Relaxed structures from a DFT study of Bi on Se's site in GeAsSe (Pnna)

They can include metastable forms and reference structures, such as a clean host or a free molecule. Learned potentials proposed many of the starting structures, and made any amorphous part.

A periodic cell (As16BiGe16Se15, charge +2, atomic moments summing to 0.7 μB), relaxed in r2SCAN+rVV10:
48
Lattice="10.1717 0 0 0 10.1885 0 0 0 11.9088" pbc="T T T"
Se 0.036 8.618 1.02
Se 2.112 1.627 1.19
As 3.111 5.795 1.432
Se 5.883 8.67 1.428
Se 7.237 1.667 1.536
As 7.942 5.717 1.489
As 4.75 3.988 1.636
As 9.899 4.254 1.634
Ge 8.382 7.943 2.39
Ge 1.042 10.183 2.474
Ge 4.278 7.437 2.78
Ge 3.406 2.475 3.029
Ge 6.302 0.181 3.136
Ge 8.787 2.611 3.101
Ge 6.358 4.933 3.248
Ge 1.329 5.365 3.19
As 2.756 9.044 3.853
As 9.918 0.843 4.385
As 8.171 9.274 4.493
As 4.287 0.702 4.556
Se 2.096 3.62 4.628
Se 5.45 6.626 4.658
Se 7.409 3.525 4.809
Bi 0.705 7.408 5.088
Se 8.031 6.551 7.139
Se 4.658 3.442 7.249
Se 9.894 3.468 7.292
Se 2.908 6.753 7.33
As 5.478 9.323 7.435
As 7.249 0.879 7.452
As 2.211 0.905 7.603
As 0.468 9.357 7.65
Ge 3.785 5.038 8.748
Ge 8.928 5.058 8.739
Ge 6.602 7.606 8.761
Ge 6.141 2.545 8.899
Ge 1.058 2.539 9.037
Ge 8.858 0.049 9.12
Ge 1.52 7.662 9.071
Ge 3.891 10.162 9.163
As 5.502 5.983 10.239
As 7.219 4.231 10.319
As 2.139 4.246 10.421
As 0.37 5.951 10.388
Se 7.992 8.51 10.456
Se 4.822 1.57 10.622
Se 9.732 1.622 10.66
Se 3.022 8.561 10.677

A periodic cell (As16BiGe16Se15, charge +3), relaxed in HSE06 with forces of up to 0.11 eV/Å left:
48
Lattice="10.1717 0 0 0 10.1885 0 0 0 11.9088" pbc="T T T"
Se 2.087 1.444 1.196
Se 0.247 8.328 1.314
Se 7.333 1.631 1.408
Se 5.903 8.533 1.371
As 7.968 5.656 1.507
As 4.68 4.054 1.586
As 3.02 5.842 1.598
As 9.939 4.247 1.746
Ge 8.407 7.847 2.435
Ge 1.201 10.035 2.664
Ge 6.398 0.112 2.935
Ge 3.473 2.373 2.879
Ge 4.276 7.503 2.862
Ge 8.8 2.522 3.058
Ge 6.334 4.875 3.203
Ge 1.365 5.204 3.382
As 2.943 9.099 4.135
As 4.538 0.757 4.396
As 9.87 0.755 4.385
As 8.078 9.263 4.433
Se 2.151 3.319 4.582
Se 5.508 6.564 4.627
Se 7.337 3.397 4.714
Bi 0.573 6.339 5.899
Se 9.95 3.856 7.103
Se 4.625 3.527 7.225
Se 7.845 6.663 7.228
Se 2.924 6.848 7.317
As 7.162 0.947 7.397
As 2.201 0.965 7.45
As 0.453 9.412 7.513
As 5.441 9.385 7.479
Ge 1.134 2.69 8.833
Ge 3.808 5.101 8.754
Ge 8.843 5.199 8.774
Ge 6.081 2.607 8.871
Ge 6.558 7.763 8.924
Ge 8.843 0.122 8.972
Ge 3.818 0.105 9.12
Ge 1.464 7.803 9.062
Se 9.65 1.894 10.313
As 7.168 4.277 10.312
As 5.464 6.056 10.308
As 2.102 4.335 10.351
As 0.352 6.056 10.359
Se 8.088 8.67 10.479
Se 4.718 1.692 10.584
Se 3.001 8.655 10.609

A periodic cell (As16BiGe16Se15, charge +2, net moment 1 μB), relaxed in HSE06:
48
Lattice="10.1717 0 0 0 10.1885 0 0 0 11.9088" pbc="T T T"
Se 2.128 1.628 1.204
Se 0.159 8.55 1.171
Se 5.583 8.564 1.177
Se 7.184 1.599 1.43
As 3.028 5.654 1.426
As 4.791 3.976 1.607
As 9.826 4.195 1.7
As 8.029 5.863 1.694
Ge 1.027 0.067 2.528
Ge 4.145 7.421 2.638
Ge 6.278 10.116 2.818
Ge 9.034 7.685 2.941
Ge 3.524 2.384 2.999
Ge 8.627 2.545 3.077
Ge 6.32 4.983 3.246
Ge 1.384 5.125 3.221
As 2.741 9.048 3.799
As 4.451 0.57 4.434
As 9.755 0.812 4.38
As 7.965 9.289 4.428
Se 5.367 6.707 4.543
Se 2.182 3.416 4.638
Se 7.242 3.458 4.765
Bi 0.876 7.195 5.035
Se 9.853 3.555 7.223
Se 8.017 6.685 7.182
Se 4.725 3.515 7.265
Se 3.009 6.897 7.32
As 2.232 0.96 7.55
As 7.261 0.966 7.499
As 5.517 9.399 7.51
As 0.472 9.435 7.569
Ge 3.825 5.121 8.711
Ge 8.922 5.133 8.699
Ge 1.068 2.622 8.921
Ge 6.154 2.616 8.948
Ge 6.655 7.712 8.852
Ge 1.513 7.755 9.003
Ge 8.91 0.105 9.101
Ge 3.877 0.067 9.157
As 5.514 6.053 10.246
As 2.142 4.314 10.313
As 7.246 4.327 10.322
As 0.393 6.02 10.304
Se 8.082 8.615 10.514
Se 4.774 1.667 10.624
Se 9.793 1.712 10.578
Se 2.995 8.625 10.618

A periodic cell (As16BiGe16Se15, charge +1), relaxed in HSE06:
48
Lattice="10.1717 0 0 0 10.1885 0 0 0 11.9088" pbc="T T T"
Se 0.048 8.635 1.141
Se 2.104 1.651 1.206
Se 5.615 8.548 1.175
As 3.052 5.629 1.385
Se 7.171 1.602 1.466
As 4.821 3.962 1.603
As 9.795 4.175 1.731
As 8.057 5.892 1.716
Ge 0.985 0.073 2.506
Ge 4.138 7.414 2.6
Ge 6.271 10.099 2.841
Ge 3.534 2.37 2.983
Ge 9.142 7.655 3.035
Ge 8.616 2.53 3.123
Ge 6.342 5.001 3.247
Ge 1.41 5.098 3.183
As 2.7 9.022 3.751
As 4.403 0.531 4.405
As 9.751 0.792 4.412
As 7.944 9.279 4.412
Se 5.296 6.683 4.54
Se 2.227 3.424 4.632
Se 7.216 3.467 4.791
Bi 0.899 7.138 4.96
Se 9.85 3.588 7.227
Se 7.969 6.678 7.208
Se 4.721 3.541 7.322
Se 3.066 6.844 7.435
As 7.22 0.933 7.529
As 5.469 9.379 7.535
As 2.201 0.942 7.569
As 0.467 9.387 7.572
Ge 8.913 5.146 8.723
Ge 3.85 5.112 8.834
Ge 1.043 2.623 8.923
Ge 6.601 7.683 8.886
Ge 6.152 2.605 8.977
Ge 1.547 7.744 9.04
Ge 8.902 0.069 9.095
Ge 3.844 0.07 9.194
As 0.39 6.021 10.331
As 2.108 4.281 10.367
As 7.266 4.298 10.361
As 5.539 6.021 10.353
Se 8.051 8.598 10.517
Se 9.755 1.706 10.563
Se 4.745 1.683 10.651
Se 2.911 8.715 10.708

A periodic cell (As16BiGe16Se15, net moment 1 μB), relaxed in HSE06:
48
Lattice="10.1717 0 0 0 10.1885 0 0 0 11.9088" pbc="T T T"
Se 5.479 8.569 1.236
Se 2.149 1.54 1.267
Se 7.225 1.619 1.332
Se 0.285 8.542 1.254
As 3.01 5.793 1.491
As 4.754 4.091 1.562
As 9.815 4.168 1.597
As 8.065 5.886 1.583
Ge 1.203 10.132 2.709
Ge 4.062 7.545 2.831
Ge 6.31 10.17 2.758
Ge 3.578 2.434 2.941
Ge 8.674 2.513 2.99
Ge 9.119 7.598 2.993
Ge 6.373 5.03 3.156
Ge 1.327 5.073 3.163
As 2.855 9.148 4.242
As 7.943 9.275 4.321
As 4.619 0.756 4.357
As 9.735 0.789 4.358
Se 2.21 3.411 4.585
Se 5.421 6.66 4.568
Se 7.291 3.48 4.663
Bi 0.587 6.874 5.006
Se 9.823 3.562 7.246
Se 4.708 3.538 7.301
Se 7.945 6.699 7.251
Se 3.031 6.803 7.382
As 2.167 0.943 7.536
As 7.215 0.924 7.526
As 5.473 9.365 7.539
As 0.431 9.382 7.553
Ge 8.893 5.136 8.732
Ge 3.83 5.11 8.815
Ge 1.028 2.607 8.937
Ge 6.576 7.682 8.94
Ge 6.126 2.595 8.959
Ge 1.524 7.716 8.987
Ge 8.885 0.055 9.11
Ge 3.81 0.058 9.153
As 0.373 6.023 10.328
As 2.095 4.288 10.367
As 7.237 4.282 10.356
As 5.5 6.001 10.371
Se 4.696 1.675 10.616
Se 9.743 1.691 10.575
Se 8.028 8.612 10.569
Se 2.894 8.682 10.654

A periodic cell (As16BiGe16Se15, charge -1), relaxed in HSE06:
48
Lattice="10.1717 0 0 0 10.1885 0 0 0 11.9088" pbc="T T T"
Se 0.314 8.59 1.218
Se 2.181 1.511 1.317
Se 7.248 1.637 1.295
Se 5.409 8.604 1.26
As 3.022 5.831 1.515
As 8.098 5.884 1.509
As 4.754 4.119 1.561
As 9.857 4.179 1.565
Ge 6.307 0.025 2.746
Ge 1.252 10.085 2.768
Ge 8.713 2.518 2.945
Ge 4.035 7.574 2.904
Ge 9.161 7.59 2.944
Ge 3.615 2.455 2.964
Ge 6.418 5.056 3.108
Ge 1.324 5.116 3.184
As 9.73 0.782 4.335
As 7.955 9.265 4.256
As 4.686 0.816 4.356
As 2.861 9.151 4.378
Se 2.223 3.434 4.583
Se 7.355 3.521 4.62
Se 5.488 6.668 4.556
Bi 0.522 6.877 4.982
Se 7.96 6.718 7.247
Se 4.696 3.517 7.287
Se 9.798 3.512 7.277
Se 2.989 6.739 7.332
As 2.139 0.933 7.529
As 7.226 0.916 7.527
As 0.406 9.364 7.536
As 5.485 9.361 7.516
Ge 8.877 5.129 8.723
Ge 3.808 5.089 8.8
Ge 1.515 7.688 8.944
Ge 6.557 7.658 8.93
Ge 1.006 2.577 8.967
Ge 6.116 2.585 8.95
Ge 3.806 0.038 9.114
Ge 8.878 0.029 9.127
As 0.363 6.016 10.315
As 2.083 4.279 10.374
As 7.21 4.284 10.352
As 5.46 5.995 10.37
Se 9.743 1.645 10.611
Se 4.678 1.651 10.595
Se 2.908 8.641 10.604
Se 7.989 8.598 10.578

A periodic cell (As16BiGe16Se15, charge +5), relaxed in HSE06:
48
Lattice="10.1717 0 0 0 10.1885 0 0 0 11.9088" pbc="T T T"
Se 0.152 8.487 1.169
Se 6.033 8.588 1.208
Se 1.707 1.82 1.322
As 3.099 5.864 1.403
Se 7.455 1.747 1.484
As 4.715 4.048 1.506
As 8.059 5.566 1.525
As 9.94 4.295 2.346
Ge 8.364 7.869 2.33
Ge 1.074 10.112 2.63
Ge 4.339 7.566 2.651
Ge 3.431 2.479 2.846
Ge 6.402 0.142 2.851
Ge 6.318 4.864 3.17
Ge 8.701 2.445 3.387
Ge 1.64 5.436 3.407
As 2.921 9.102 3.925
As 4.478 0.766 4.253
As 7.957 9.16 4.413
As 9.808 0.59 4.519
Se 5.507 6.651 4.482
Se 2.265 3.539 4.633
Se 7.153 3.439 4.852
Bi 0.499 6.434 6.077
Se 9.99 3.837 7.123
Se 4.579 3.458 7.23
Se 7.879 6.507 7.173
As 7.158 0.911 7.332
As 2.25 0.916 7.431
Se 2.902 6.831 7.409
As 5.434 9.343 7.42
As 0.519 9.326 7.547
Ge 1.156 2.62 8.826
Ge 6.096 2.557 8.843
Ge 3.802 5.037 8.777
Ge 8.869 5.121 8.825
Ge 6.585 7.722 8.828
Ge 8.83 0.076 8.897
Ge 3.855 0.057 9.123
Ge 1.486 7.786 9.2
Se 9.646 1.812 10.265
As 7.154 4.218 10.31
As 5.498 6.04 10.252
As 2.122 4.247 10.374
As 0.375 5.978 10.422
Se 8.125 8.588 10.38
Se 4.773 1.636 10.574
Se 3.02 8.697 10.703

A periodic cell (As16BiGe16Se15, charge +4, net moment 1 μB), relaxed in HSE06:
48
Lattice="10.1717 0 0 0 10.1885 0 0 0 11.9088" pbc="T T T"
Se 1.917 1.613 1.246
Se 0.192 8.4 1.245
Se 5.97 8.566 1.309
Se 7.392 1.677 1.426
As 4.707 4.046 1.543
As 7.983 5.637 1.517
As 3.076 5.855 1.509
As 9.928 4.292 2.018
Ge 8.374 7.87 2.394
Ge 1.153 10.058 2.644
Ge 4.312 7.534 2.779
Ge 6.405 0.141 2.906
Ge 3.464 2.422 2.86
Ge 8.758 2.491 3.192
Ge 6.319 4.87 3.195
Ge 1.506 5.344 3.402
As 2.939 9.101 4.051
As 4.511 0.767 4.337
As 9.848 0.687 4.434
As 8.027 9.229 4.436
Se 2.178 3.426 4.585
Se 5.501 6.597 4.579
Se 7.243 3.394 4.768
Bi 0.548 6.36 5.998
Se 9.96 3.829 7.116
Se 4.604 3.498 7.224
Se 7.853 6.576 7.192
As 2.226 0.942 7.438
As 7.158 0.932 7.368
Se 2.918 6.842 7.365
As 0.486 9.374 7.521
As 5.439 9.365 7.452
Ge 1.148 2.651 8.833
Ge 3.807 5.068 8.767
Ge 8.848 5.157 8.796
Ge 8.839 0.1 8.932
Ge 6.083 2.582 8.859
Ge 6.575 7.741 8.874
Ge 3.834 0.081 9.121
Ge 1.469 7.799 9.129
Se 9.651 1.85 10.292
As 7.16 4.244 10.313
As 5.483 6.049 10.283
As 2.113 4.29 10.362
As 0.359 6.014 10.382
Se 8.11 8.627 10.427
Se 4.739 1.665 10.58
Se 3.007 8.674 10.655

A periodic cell (As16BiGe16Se15, charge +3), relaxed in DD-RSH-CAM with forces of up to 0.10 eV/Å left:
48
Lattice="10.1717 0 0 0 10.1885 0 0 0 11.9088" pbc="T T T"
Se 2.086 1.442 1.194
Se 0.253 8.325 1.312
Se 7.329 1.63 1.409
Se 5.903 8.534 1.369
As 7.968 5.655 1.497
As 4.684 4.05 1.578
As 3.026 5.843 1.582
As 9.938 4.242 1.731
Ge 8.407 7.847 2.43
Ge 1.201 10.034 2.664
Ge 6.398 0.11 2.938
Ge 3.471 2.374 2.879
Ge 4.279 7.501 2.861
Ge 8.799 2.522 3.057
Ge 6.335 4.874 3.201
Ge 1.364 5.209 3.367
As 2.943 9.096 4.14
As 4.536 0.759 4.406
As 9.872 0.757 4.393
As 8.083 9.258 4.439
Se 2.148 3.327 4.579
Se 5.509 6.562 4.628
Se 7.339 3.398 4.716
Bi 0.568 6.354 5.895
Se 9.947 3.856 7.103
Se 4.623 3.529 7.225
Se 7.84 6.657 7.229
Se 2.925 6.849 7.318
As 7.161 0.947 7.392
As 2.202 0.968 7.445
As 0.454 9.412 7.509
As 5.439 9.382 7.471
Ge 1.131 2.693 8.833
Ge 3.806 5.101 8.758
Ge 8.841 5.196 8.777
Ge 6.079 2.609 8.873
Ge 6.559 7.762 8.926
Ge 8.844 0.124 8.974
Ge 3.818 0.105 9.121
Ge 1.467 7.803 9.065
Se 9.649 1.895 10.318
As 7.168 4.275 10.324
As 5.463 6.058 10.318
As 2.101 4.333 10.361
As 0.35 6.057 10.367
Se 8.091 8.67 10.481
Se 4.717 1.692 10.586
Se 3.004 8.656 10.614

A periodic cell (As16BiGe16Se15, charge +2, net moment 1 μB), relaxed in DD-RSH-CAM:
48
Lattice="10.1717 0 0 0 10.1885 0 0 0 11.9088" pbc="T T T"
Se 2.127 1.629 1.202
Se 0.161 8.555 1.163
Se 5.585 8.564 1.176
Se 7.182 1.6 1.429
As 3.03 5.655 1.416
As 4.794 3.974 1.599
As 9.825 4.189 1.688
As 8.028 5.86 1.684
Ge 1.027 0.066 2.526
Ge 4.147 7.42 2.637
Ge 6.278 10.116 2.819
Ge 9.036 7.685 2.934
Ge 3.522 2.384 2.998
Ge 8.626 2.544 3.077
Ge 6.32 4.982 3.245
Ge 1.382 5.124 3.214
As 2.741 9.047 3.805
As 4.45 0.571 4.441
As 9.757 0.812 4.386
As 7.965 9.286 4.432
Se 5.368 6.707 4.545
Se 2.182 3.418 4.637
Se 7.242 3.46 4.767
Bi 0.868 7.191 5.044
Se 9.851 3.555 7.221
Se 8.015 6.682 7.18
Se 4.725 3.516 7.265
Se 3.013 6.896 7.322
As 2.233 0.963 7.544
As 7.261 0.967 7.493
As 5.516 9.398 7.503
As 0.472 9.435 7.565
Ge 3.825 5.121 8.716
Ge 8.921 5.132 8.7
Ge 1.065 2.623 8.921
Ge 6.152 2.616 8.95
Ge 6.656 7.711 8.852
Ge 1.517 7.755 9.005
Ge 8.91 0.106 9.103
Ge 3.877 0.067 9.157
As 2.141 4.312 10.323
As 7.248 4.326 10.332
As 0.393 6.021 10.311
As 5.515 6.054 10.255
Se 8.082 8.614 10.516
Se 4.773 1.667 10.626
Se 9.791 1.714 10.581
Se 2.998 8.627 10.623

A periodic cell (As16BiGe16Se15, charge +1), relaxed in DD-RSH-CAM:
48
Lattice="10.1717 0 0 0 10.1885 0 0 0 11.9088" pbc="T T T"
Se 0.051 8.638 1.135
Se 2.102 1.651 1.204
Se 5.615 8.548 1.174
As 3.055 5.63 1.375
Se 7.168 1.602 1.466
As 4.824 3.959 1.597
As 9.795 4.171 1.722
As 8.057 5.89 1.705
Ge 0.985 0.072 2.506
Ge 4.141 7.413 2.6
Ge 6.269 10.099 2.842
Ge 3.532 2.369 2.982
Ge 9.143 7.655 3.028
Ge 8.615 2.529 3.123
Ge 6.343 5.001 3.245
Ge 1.41 5.099 3.178
As 2.702 9.022 3.756
As 4.402 0.533 4.414
As 9.751 0.791 4.419
As 7.943 9.275 4.416
Se 5.299 6.682 4.542
Se 2.227 3.426 4.631
Se 7.218 3.469 4.793
Bi 0.896 7.138 4.968
Se 9.849 3.589 7.225
Se 7.968 6.676 7.206
Se 4.721 3.542 7.322
Se 3.069 6.844 7.437
As 7.221 0.934 7.523
As 5.468 9.378 7.528
As 2.202 0.944 7.564
As 0.467 9.386 7.567
Ge 8.913 5.146 8.724
Ge 3.85 5.111 8.837
Ge 1.041 2.624 8.923
Ge 6.601 7.683 8.886
Ge 6.151 2.605 8.979
Ge 1.55 7.745 9.043
Ge 8.902 0.069 9.096
Ge 3.844 0.071 9.195
As 0.389 6.023 10.338
As 2.107 4.281 10.375
As 7.266 4.298 10.369
As 5.538 6.023 10.361
Se 8.052 8.598 10.518
Se 9.753 1.707 10.565
Se 4.744 1.684 10.653
Se 2.913 8.717 10.712

A periodic cell (As16BiGe16Se15, net moment 1 μB), relaxed in DD-RSH-CAM:
48
Lattice="10.1717 0 0 0 10.1885 0 0 0 11.9088" pbc="T T T"
Se 0.287 8.543 1.249
Se 5.479 8.568 1.235
Se 2.147 1.539 1.266
Se 7.222 1.619 1.332
As 3.012 5.793 1.483
As 4.756 4.088 1.557
As 9.815 4.165 1.591
As 8.064 5.885 1.575
Ge 1.201 10.132 2.708
Ge 4.064 7.543 2.831
Ge 6.308 10.169 2.759
Ge 3.576 2.433 2.941
Ge 8.672 2.511 2.99
Ge 9.121 7.598 2.989
Ge 6.375 5.03 3.155
Ge 1.327 5.073 3.161
As 2.854 9.147 4.246
As 7.944 9.274 4.325
As 4.619 0.757 4.366
As 9.736 0.789 4.366
Se 2.21 3.412 4.586
Se 5.423 6.659 4.57
Se 7.292 3.482 4.665
Bi 0.588 6.876 5.013
Se 9.822 3.563 7.244
Se 7.943 6.697 7.249
Se 4.707 3.538 7.3
Se 3.032 6.802 7.382
As 2.166 0.944 7.532
As 7.215 0.924 7.521
As 0.429 9.38 7.547
As 5.472 9.363 7.53
Ge 8.892 5.136 8.732
Ge 3.83 5.11 8.816
Ge 1.026 2.608 8.937
Ge 6.577 7.683 8.94
Ge 6.125 2.595 8.959
Ge 1.526 7.718 8.988
Ge 8.886 0.056 9.111
Ge 3.812 0.058 9.152
As 0.372 6.026 10.333
As 2.094 4.288 10.375
As 7.236 4.282 10.364
As 5.498 6.004 10.378
Se 4.695 1.676 10.617
Se 9.743 1.693 10.578
Se 8.03 8.611 10.569
Se 2.897 8.683 10.655

A periodic cell (As16BiGe16Se15, charge -1), relaxed in DD-RSH-CAM:
48
Lattice="10.1717 0 0 0 10.1885 0 0 0 11.9088" pbc="T T T"
Se 0.316 8.591 1.214
Se 2.179 1.511 1.317
Se 7.246 1.636 1.295
Se 5.41 8.604 1.259
As 3.024 5.832 1.507
As 8.097 5.882 1.501
As 4.756 4.116 1.556
As 9.857 4.175 1.557
Ge 6.306 0.025 2.747
Ge 1.252 10.083 2.769
Ge 8.712 2.517 2.946
Ge 4.036 7.574 2.904
Ge 9.161 7.59 2.939
Ge 3.613 2.454 2.964
Ge 6.419 5.056 3.108
Ge 1.325 5.114 3.18
As 9.731 0.782 4.343
As 7.955 9.264 4.261
As 4.688 0.818 4.363
As 2.861 9.15 4.384
Se 2.223 3.435 4.584
Se 7.358 3.523 4.622
Se 5.489 6.667 4.557
Bi 0.522 6.877 4.988
Se 7.957 6.716 7.246
Se 4.695 3.518 7.285
Se 9.798 3.513 7.276
Se 2.991 6.739 7.332
As 2.139 0.935 7.524
As 7.226 0.917 7.521
As 0.405 9.364 7.53
As 5.484 9.359 7.508
Ge 8.876 5.129 8.723
Ge 3.809 5.089 8.802
Ge 1.517 7.689 8.945
Ge 6.557 7.658 8.93
Ge 1.005 2.578 8.967
Ge 6.114 2.586 8.95
Ge 3.807 0.038 9.114
Ge 8.878 0.03 9.127
As 0.362 6.019 10.319
As 2.082 4.279 10.381
As 7.21 4.284 10.359
As 5.459 5.996 10.377
Se 9.742 1.647 10.612
Se 4.677 1.652 10.597
Se 2.911 8.642 10.605
Se 7.991 8.597 10.578

A periodic cell (As16BiGe16Se15, charge +5), relaxed in DD-RSH-CAM:
48
Lattice="10.1717 0 0 0 10.1885 0 0 0 11.9088" pbc="T T T"
Se 0.155 8.482 1.168
Se 6.032 8.592 1.205
Se 1.709 1.813 1.316
As 3.104 5.864 1.39
Se 7.452 1.749 1.487
As 4.717 4.042 1.501
As 8.057 5.565 1.513
As 9.94 4.296 2.337
Ge 8.363 7.867 2.326
Ge 4.342 7.565 2.649
Ge 1.074 10.111 2.628
Ge 3.426 2.478 2.848
Ge 6.401 0.141 2.854
Ge 6.32 4.862 3.17
Ge 8.702 2.447 3.389
Ge 1.642 5.439 3.398
As 2.92 9.098 3.929
As 4.476 0.766 4.263
As 7.961 9.155 4.418
As 9.811 0.591 4.526
Se 5.508 6.65 4.484
Se 2.265 3.546 4.635
Se 7.155 3.441 4.856
Bi 0.494 6.448 6.071
Se 9.988 3.838 7.121
Se 4.577 3.459 7.229
Se 7.873 6.501 7.172
As 7.157 0.913 7.327
As 2.252 0.919 7.426
Se 2.903 6.83 7.409
As 5.432 9.34 7.411
As 0.52 9.327 7.545
Ge 1.153 2.624 8.824
Ge 6.094 2.56 8.844
Ge 3.8 5.036 8.779
Ge 8.868 5.119 8.827
Ge 6.586 7.721 8.826
Ge 8.829 0.078 8.898
Ge 3.857 0.058 9.123
Ge 1.49 7.785 9.203
Se 9.646 1.812 10.268
As 7.155 4.217 10.32
As 5.496 6.041 10.26
As 2.121 4.244 10.384
As 0.373 5.978 10.43
Se 8.128 8.586 10.38
Se 4.773 1.637 10.576
Se 3.025 8.697 10.707

A periodic cell (As16BiGe16Se15, charge +4, net moment 1 μB), relaxed in DD-RSH-CAM:
48
Lattice="10.1717 0 0 0 10.1885 0 0 0 11.9088" pbc="T T T"
Se 1.917 1.609 1.243
Se 0.197 8.395 1.243
Se 5.97 8.568 1.306
Se 7.39 1.677 1.427
As 4.71 4.042 1.536
As 7.982 5.636 1.506
As 3.08 5.856 1.496
As 9.928 4.289 2.006
Ge 8.374 7.869 2.39
Ge 1.153 10.056 2.643
Ge 4.315 7.532 2.777
Ge 6.404 0.139 2.909
Ge 3.46 2.421 2.861
Ge 8.759 2.492 3.193
Ge 6.321 4.869 3.194
Ge 1.505 5.348 3.391
As 2.938 9.098 4.056
As 4.51 0.768 4.347
As 9.851 0.689 4.441
As 8.031 9.224 4.442
Se 2.177 3.432 4.586
Se 5.502 6.595 4.58
Se 7.244 3.396 4.771
Bi 0.544 6.375 5.993
Se 9.958 3.831 7.114
Se 4.603 3.499 7.224
Se 7.847 6.571 7.192
As 2.227 0.944 7.433
As 7.158 0.932 7.362
Se 2.919 6.842 7.366
As 5.438 9.362 7.444
As 0.487 9.373 7.518
Ge 1.144 2.655 8.832
Ge 3.805 5.068 8.77
Ge 8.846 5.154 8.798
Ge 8.839 0.102 8.933
Ge 6.082 2.584 8.86
Ge 6.576 7.74 8.874
Ge 3.835 0.082 9.122
Ge 1.473 7.799 9.131
Se 9.651 1.851 10.296
As 7.16 4.243 10.323
As 5.481 6.051 10.291
As 2.112 4.288 10.372
As 0.358 6.014 10.389
Se 8.113 8.627 10.428
Se 4.738 1.666 10.582
Se 3.01 8.676 10.659
